{"compound": "CaZnSn", "space_group": "P63mc", "measured": "a = 4.655, c = 7.628 Å (diffraction)", "method": "r2SCAN meta-GGA", "unit-cell edge length a [Å]": 4.644, "c lattice constant [Å]": 7.577}
{"compound": "TaPtSe3Te", "space_group": "Cm", "method": "r²SCAN+D3(BJ)", "unit-cell edge length a [Å]": 14.01, "lattice constant b [Å]": 3.640, "c lattice constant [Å]": 6.153, "calculated density [g cm⁻³]": 8.708, "mean distance to the closest neighbouring atom [Å]": 2.543, "lattice angle β of the conventional cell [deg]": 115.8}
{"compound": "Ti3Pt", "space_group": "Pm-3n", "system": "Ir substituting for Pt, 25% Ir", "method": "r2SCAN meta-GGA", "unit-cell edge length a [Å]": 5.016, "average distance from the impurity site to the 12 nearest atoms [Å]": 2.788, "per-atom volume change ΔV/V0 [%]": -0.383}
{"compound": "AlBNP", "space_group": "Pmc21", "system": "Ga substituting for B, 1 in 8", "method": "r2SCAN meta-GGA", "unit-cell edge length a [Å]": 3.264, "lattice constant b [Å]": 5.748, "c lattice constant [Å]": 5.100, "average distance from the impurity site to the 2 nearest atoms [Å]": 1.962, "per-atom volume change ΔV/V0 [%]": 3.338}